DFT results

With DFT (PBE), we obtain for hexagonal close-packed palladium a cell volume per atom of 15.3 A^3/atom. Experimentally, Pd (Fm-3m) has a volume of 14.71 Å³/atom (diffraction).
Calculations on Cd2AlIn3O8 (R-3m) (+3.6% isotropic strain within the (0001) plane) with rSCAN yield a calculated band gap Eg of 1.24 eV.
With DFT (PBE), we obtain for W2Ag (P-3m1) a density of 15.97 g/cm3, an average nearest-neighbor distance ⟨dNN⟩ of 2.656 Å, a lattice parameter a of 4.637 Å, a c-axis length of 2.656 Å and an avg. NN distance at the W site (14 neighbors) of 2.966 Å.
Calculations on AlBN2 (Pmm2) (at 4 gigapascals) with PET-OMat-S+D3(BJ) (machine-learned potential) yield a cell volume per atom of 10.5 A^3/atom.
With DFT (PBE), we obtain for Ba2TiRuO6 (Fm-3m) (initially in the Fm-3m phase) a Fermi-level density of states of 0.234 states/eV per atom, a near-EF spin polarization of -99.92 % and a maximum site-projected spin moment of 1.351 μ_B.
Calculations on magnesium germanium nitride (P3m1) (+3% uniaxial strain parallel to [0001]) with GW (G₀W₀@PBE) yield a calculated band gap Eg of 1.27 eV. Experimentally, MgGeN2 (Pna21) has a band gap of 4.28 eV (film, optical transmittance).
Calculations on PtPdTe2S2 (Pm) with rev-vdW-DF2 yield a formation energy from the elements of -0.36 eV/atom.
With DFT (PBE), we obtain for In2GaSb3 (I-4m2) (+3% isotropic strain within the (001) plane) an avg. in-plane stress (+ = tension) of 1.569 GPa.
With r2SCAN meta-GGA, we obtain for Cu2CoSiS4 (I-42m) (+1.6% isotropic strain within the (001) plane) a cell volume per atom of 17.8 A^3/atom. Experiment gives unstrained Cu2CoSiS4 (I-42m) a volume of 17.87 Å³/atom (diffraction).
With PET-OMat-S (machine-learned potential), we obtain for Cd4Mn2S3Se3 (P3m1) a lowest zone-center optical phonon frequency (negative if imaginary) of 22.96 cm-1.
Calculations on Pt3SSe5 (R3) (-1.5% isotropic strain within the (0001) plane) with PBE+D3(BJ) (remark: doubtful) yield a near-Fermi-level density of states (DOS, window half-width ≈ 0.2 eV) of 0.193 states/eV per atom.
Calculations on half-Heusler TiNiSi with r2SCAN meta-GGA yield a bulk modulus B0 of 171 GPa.
Calculations on cesium silicofluoride (Fm-3m) (-2% uniaxial strain parallel to [111]) with DFT-LDA yield a calculated band gap Eg of 7.49 eV.
With PBE+D3(BJ), we obtain for BaSrGe2O6 (P4/mmm) a cell volume per atom of 12.1 A^3/atom.
With DFT (PBE), we obtain for Mn3CoB4 (Pm) a total magnetic moment per atom of 0.69 μB per atom.
With r²SCAN+rVV10, we obtain for Au6STeCl2 (C2) (remark: doubtful) a near-Fermi-level density of states (DOS, window half-width ≈ 0.2 eV) of 0.067 states/eV per atom.
Calculations on SbAlP2 (Cm) with DFT (PBEsol) yield an avg. NN distance at the Sb site (4 neighbors) of 2.747 Å.
With DFT (PBE), we obtain for a nanosheet of HfTiS2Se2 an E_vac − EF of 5.49 eV.
Calculations on SiGe (Pmna) (+1.5% shear strain between [100] and [010]) with DFT (PBE) yield a lowest zone-center optical phonon frequency (negative if imaginary) of 72.33 cm-1.
With DFT (PBEsol), we obtain for VWO5 (I4mm) (cell parameters taken from HfWO5) a total magnetic moment per atom of 0.13 μB per atom.
Calculations on IrCu (P-6m2) with r2SCAN meta-GGA (remark: doubtful: it includes the strain energy of another functional's geometry) yield a formation energy from the elements of 0.12 eV/atom.
With SCAN, we obtain for IrNiGeSi (Pm) (-0.75% biaxial strain in the (001) plane) a near-Fermi-level density of states (DOS, window half-width ≈ 0.2 eV) of 0.327 states/eV per atom.
With r2SCAN meta-GGA, we obtain for 6H-carborundum (P63mc) (+1% isotropic strain within the (0001) plane) a calculated band gap Eg of 2.35 eV. In the lab, unstrained SiC (6H, P63mc) shows a band gap of 3.0 eV (indirect).
Calculations on rubidium silver bismuth chloride (P4/mmm) (at 2 gigapascals) with DFT (PBE) yield a change in cell volume of -8.612 %.
Calculations on caesium silver bismuth bromide double perovskite with SCAN yield an effective mass of electrons of 0.29 m_e.
Calculations on zinc monoxide (P63mc) with SevenNet-l3i5 (machine-learned potential) yield a cell volume per atom of 12.4 A^3/atom.
Calculations on ScLuF6 (P2/m) with DFT (PBEsol) (remark: without LO-TO splitting) yield a highest Γ-point phonon frequency of 513 cm-1.
With DFT-LDA, we obtain for c-boron nitride a calculated band gap Eg of 4.35 eV. In experiments on BN (F-43m), the band gap is 6.5 eV (cubic, 300 K).
With DFT (PBE), we obtain for Sc3FeC4 (Immm) a density of 4.454 g/cm3, an average nearest-neighbor distance ⟨dNN⟩ of 1.871 Å, a lattice parameter a of 3.391 Å, a lattice parameter b of 4.346 Å, a c-axis length of 12.08 Å and an avg. NN distance at the Fe site (4 neighbors) of 2.082 Å. When Sc3FeC4 (Immm) is measured, a = 3.369, b = 4.382, c = 12.096 Å (293 K, diffraction, on the paper's own axes).
Calculations on Ga2ScBN4 (Cm) with MACE-MPA-0 (machine-learned potential) yield a formation energy from the elements of -0.67 eV/atom.
With DFT (PBEsol), we obtain for cubic SrNbO3 a near-Fermi-level density of states (DOS, window half-width ≈ 0.2 eV) of 0.248 states/eV per atom.
With DFT-LDA, we obtain for 1:2 ordered perovskite barium magnesium niobium oxide an effective mass of electrons of 0.72 m_e.